Computed values

Ga<sub>4</sub>TeSe<sub>2</sub>S (space group P3m1), +1.5% biaxial strain in the (0001) plane by PET-MAD-S 1.6+D3(BJ) (machine-learned potential) -> energy relative to the unstrained cell 3.655 meV/atom, mean in-plane stress, positive in tension 1.561 GPa
Rb<sub>2</sub>FBr (space group P4/mbm), -1% uniaxial strain along [100] by DFT (PBE) -> lattice constant c 3.940 Å, density 3.488 g/cm³, mean distance to the nearest neighbour 2.960 Å, shortest distance from F to its first shell of neighbours 2.752 Å, longest distance from F to its first shell of neighbours 2.752 Å, mean transverse strain 0.138 %
GaAl<sub>2</sub>PAs<sub>2</sub> (space group I-4m2) by DFT-LDA -> electron effective mass 0.33 electron masses
Zn<sub>2</sub>Ge<sub>2</sub>N<sub>3</sub>Cl<sub>3</sub> (space group R3) by PET-OMAD-S (machine-learned potential) -> volume 14 Å³ per atom
Cs2Co2P2O7 (space group Imm2) by r2SCAN meta-GGA -> calculated gap between filled and empty bands at the mesh's k-points, which can be wider than the band gap (0 if under 0.1 eV) 1.85 eV
MgSnO<sub>2</sub> (space group Pm), at 5 GPa by PBE+D3(BJ) (remark: doubtful) -> hole mass (harmonic mean over directions) 2.552 m_e
SrCu<sub>2</sub>Sb<sub>2</sub> (space group P4/nmm), +1% biaxial strain in the (001) plane by revTPSS -> calculated band gap 0.0 eV; vs expt.: unstrained SrCu2Sb2 (P4/nmm): band gap 0 eV (a metal, no gap)
ScInAl<sub>2</sub>O<sub>6</sub> (space group R3), -2% biaxial strain in the (0001) plane by PET-OMAD-S (machine-learned potential) -> volume 10 Å³ per atom